Simulation summary

crystal; space group; case; functional; remark; highest-frequency Γ mode without LO–TO splitting [1/cm]; expt.
Pt2 Rh1 Sn1; P4/mmm; -; PET-OMat-S (machine-learned potential); without LO-TO splitting; 184; -
TiZr2S2Se4; C2/m; -; rVV10; without LO-TO splitting; 297; -
ordered Si0.5Ge0.5; Amm2; +3% shear strain between [100] and [001]; PET-MAD-S 1.6 (machine-learned potential); without LO-TO splitting; 479; Si0.5Ge0.5 (diamond-type random alloy, Fd-3m): highest zone-centre phonon = 490 cm⁻¹ (film, 300 K, Raman scattering)
Ga1 O8 P1 V2; C2/m; -; r2SCAN meta-GGA; without LO-TO splitting; 932; -
Cu1 Rh1 Sc1 Si1; F-43m; -; PET-OMAD-S (machine-learned potential); without LO-TO splitting; 290; -
K2NiF4-type Sr2VO4; -; +1% biaxial strain in the (001) plane; PET-OMat-S (machine-learned potential); without LO-TO splitting; 591; unstrained Sr2VO4 (I4/mmm): highest zone-centre phonon = 605 cm⁻¹ (polycrystal, 280 K, Lorentz fit to infrared reflectivity)
Cd2HgZnSe4; Amm2; -; Stillinger-Weber (force field); without LO-TO splitting; 302; -
Br2 C1 Y2; R-3m; -; DFT-LDA; without LO-TO splitting; 515; -
As1 Bi3 Se6; R3m; -1% biaxial strain in the (0001) plane; r2SCAN+D3(BJ); without LO-TO splitting; 214; -
Hf1 Nb2; Cmmm; -; r2SCAN meta-GGA; without LO-TO splitting; 204; -
ordered In0.2Ga0.2Al0.6N; R3m; -; r2SCAN meta-GGA; without LO-TO splitting; 852; -
Ge1 Ta1 Ti1; I4/mmm; -; PET-OMat-S (machine-learned potential); without LO-TO splitting; 250; -
CaMgGa3; I-4m2; on the lattice of CaZnGa3; PET-MAD-S 1.6 (machine-learned potential); without LO-TO splitting; 295; -
As3 Be4 Na1; R-3m; -; DFT (PBEsol); without LO-TO splitting; 618; -
zircon lutetium vanadate; -; at 6 GPa; DFT-LDA; without LO-TO splitting; 960; LuVO4 (I41/amd) at ambient pressure: highest zone-centre phonon = 901 cm⁻¹ (Raman)
Ta1 W1; Fd-3m; -; DFT (PBEsol); without LO-TO splitting; 199; -
Ba2 O6 Ta1 Tl1; Fm-3m; +1.6% uniaxial strain along [001]; HSE06 hybrid DFT; without LO-TO splitting; 818; -
Ga5AlSb5As; P3m1; -; DFT (PBEsol); without LO-TO splitting; 306; -
Nb5Ga; P2/m; -; MACE-MPA-0 (machine-learned potential); without LO-TO splitting; 228; -
D019 Fe3Sn; P63/mmc; -0.5% uniaxial strain along [1-100]; PET-OMat-S (machine-learned potential); without LO-TO splitting; 271; -
ordered Sn0.125Si0.875; Cm; -; DFT (PBEsol); without LO-TO splitting; 499; -
Cd2GeS4; I-42m; -; DFT (PBEsol); without LO-TO splitting; 376; -
zincite (zinc monoxide); -; -1% uniaxial strain along [1-100]; PET-OMAD-S+D3(BJ) (machine-learned potential); without LO-TO splitting; 541; unstrained ZnO (P63mc): highest zone-centre phonon = 551.7 cm⁻¹ (single crystal, 10 K, inelastic neutron scattering)
Au1 In3 Sb4; I-42m; -; PET-OMAD-S (machine-learned potential); without LO-TO splitting; 170; -